{"compound": "Ti5Mo3", "space_group": "Pmm2", "method": "optB86b-vdW", "D(E) averaged from about 0.2 eV below to about 0.2 eV above EF [states/eV per atom]": 1.533}
{"compound": "Au₂KCsF₈", "space_group": "No. 44", "method": "HISS+SOC", "lowest ω_opt(Γ) (< 0 if imaginary) [cm-1]": -39.73}
{"compound": "Na₂Li₂SeTe", "space_group": "No. 99", "method": "DFT-PBEsol", "remark": "doubtful: two programs disagree under PBEsol", "birefringence (ne − no)": -0.125}
{"compound": "w-boron nitride", "space_group": "No. 186", "system": "-1.2% strain applied along the [11̄00] axis", "method": "HSE06+BSE", "Eb (lowest direct exciton) [eV]": 0.534, "index of refraction at 589 nm (excitons included)": 2.192, "experiment": "unstrained BN (hBN, P63/mmc): exciton binding energy 149 meV, or 0.149 eV (single crystal, optical absorption and cathodoluminescence); unstrained BN (phase not stated): refractive index 2.1 (long-wavelength electronic limit)"}
{"compound": "Mn₂MgO₈", "space_group": "No. 164", "method": "HSE06+D3", "remark": "doubtful: it relaxed to a cell whose proportions differ from the given one's by over 8%; without LO-TO splitting", "highest optical phonon frequency at Γ [cm-1]": 1115}
{"compound": "BiMgK", "space_group": "No. 129", "system": "at a pressure of 4 GPa", "method": "QSGW", "calculated E_gap [eV]": 1.78, "experiment": "BiMgK (P4/nmm) at ambient pressure: band gap 0.02 eV (single crystal, 5.2 K, scanning tunnelling spectroscopy)"}
{"compound": "Rb₃CsTeHI", "space_group": "No. 44", "system": "+3% shear deformation between [100] and [010]", "method": "DFT (r2SCAN)", "calculated E_gap [eV]": 2.54}
{"compound": "GaIn₂YN₄", "space_group": "No. 25", "method": "DFT-PBEsol", "remark": "without LO-TO splitting", "highest optical phonon frequency at Γ [cm-1]": 631}
{"compound": "InAl3P3As", "space_group": "Pm", "method": "mTASK", "calculated E_gap [eV]": 2.42}
{"compound": "YNiAs", "space_group": "P63mc", "system": "on the lattice of YPdAs", "method": "WC", "calculated E_gap [eV]": 0.00}
{"compound": "Cu2HgPbSSe3", "space_group": "Cm", "method": "DFT (LDA)", "calculated E_gap [eV]": 0.00}
{"compound": "tetragonal perovskite barium titanate", "system": "ε_biax = -0.8% in the (110) plane", "method": "DFT-PBEsol", "calculated smallest direct gap [eV]": 2.120, "experiment": "unstrained BaTiO3 (P4mm): smallest direct gap 3.05 eV (298 K, optical absorption)"}
{"compound": "CdCa₂IBr₅", "space_group": "No. 8", "method": "r²SCAN+D3(BJ)", "formation energy [eV/atom]": -2.02}
{"compound": "YCuSrS₃", "space_group": "No. 63", "method": "MACE-MPA-0 (machine-learned potential)", "bulk modulus K [GPa]": 54}
{"compound": "zinc silicate", "space_group": "No. 55", "method": "r²SCAN+rVV10", "average volume per atom [Å³/atom]": 9.0, "experiment": "Zn2SiO4 (R-3): volume 12.46 Å³/atom (diffraction)"}
{"compound": "cubic nitrogen dioxide", "method": "rVV10", "remark": "without LO-TO splitting", "highest optical phonon frequency at Γ [cm-1]": 1683, "experiment": "highest zone-centre phonon 1724 cm⁻¹ (Raman)"}
{"compound": "Ru2Ni", "space_group": "P-3m1", "system": "+2.4% biaxial strain in the (0001) plane", "method": "DFT (r2SCAN)", "room-temperature resistivity [μΩ·cm]": 23.4}
{"compound": "Rh₂CoTi₃", "space_group": "No. 123", "method": "hybrid DFT (HSE06)", "average volume per atom [Å³/atom]": 14.3}
{"compound": "Zn₃Hg₂CdSe₆", "space_group": "No. 156", "method": "DFT (r2SCAN)", "average volume per atom [Å³/atom]": 25.9}
{"compound": "L21 InAu₂Hf", "method": "SCAN", "D(E) averaged from about 0.2 eV below to about 0.2 eV above EF [states/eV per atom]": 0.290}
{"compound": "In₂Mn₃VC₂", "space_group": "No. 156", "method": "optPBE-vdW", "D(E) averaged from about 0.2 eV below to about 0.2 eV above EF [states/eV per atom]": 0.606, "spin polarization near the Fermi level [%]": -18.46, "largest local magnetic moment (spin contribution) [μB]": 2.325}
{"compound": "AgCuIn2Te4", "space_group": "I-42m", "system": "+2% biaxial strain in the (001) plane, other dimensions held", "method": "DFT-PBEsol", "lowest ω_opt(Γ) (< 0 if imaginary) [cm-1]": 40.89}
{"compound": "ordered ZrIn₀.₅Al₀.₅", "space_group": "No. 123", "system": "ε_biax = -1% in the (100) plane", "method": "DFT-PBEsol", "remark": "without LO-TO splitting", "highest optical phonon frequency at Γ [cm-1]": 315}
{"compound": "AgCu5", "space_group": "R32", "method": "DFT (r2SCAN)", "room-temperature resistivity [μΩ·cm]": 3.0}
{"compound": "Zr₃In", "space_group": "No. 139", "method": "DFT (r2SCAN)", "room-temperature resistivity [μΩ·cm]": 42.9}
{"compound": "Nb2Cr3Mo", "space_group": "R-3m", "system": "-0.5% biaxial strain in the (0001) plane", "method": "DFT (r2SCAN)", "D(E) averaged from about 0.2 eV below to about 0.2 eV above EF [states/eV per atom]": 1.035, "energy relative to the unstrained structure [meV per atom]": 0.548, "mean in-plane stress (negative in compression) [GPa]": -1.499}
{"compound": "FeKO₆Cl", "space_group": "No. 149", "method": "MACE-MPA-0 (machine-learned potential)", "elastic stiffness c44 [GPa]": 8.74, "isotropic Poisson ratio (VRH)": 0.314, "vL (polycrystal) [km/s]": 4.500, "transverse wave speed cT in a polycrystalline solid [km/s]": 2.343, "Debye temperature from elastic constants [K]": 315.6}
{"compound": "Al₃B₃As₄Sb₂", "space_group": "No. 156", "method": "hybrid DFT (HSE06)", "remark": "doubtful: it includes the strain energy of another functional's geometry", "formation energy [eV/atom]": 0.03}
{"compound": "zinc telluride", "space_group": "No. 181", "system": "+2.25% strain applied along the [0001] axis", "method": "DFT (LDA)", "remark": "without LO-TO splitting", "highest optical phonon frequency at Γ [cm-1]": 200, "experiment": "unstrained ZnTe (zinc blende, F-43m): highest zone-centre phonon 177 cm⁻¹ (single crystal, 300 K, off-resonance Raman)"}
{"compound": "In5AlP4Bi2", "space_group": "P3m1", "method": "r²SCAN+D4", "average volume per atom [Å³/atom]": 28.3}
{"compound": "Sr₂Ca₂Mg₂P₂BiSb", "space_group": "No. 8", "method": "hybrid DFT (HSE06)", "formation energy [eV/atom]": -1.08}
{"compound": "CaSr₃BaO₅", "space_group": "No. 8", "method": "DFT-PBEsol", "average volume per atom [Å³/atom]": 17.0}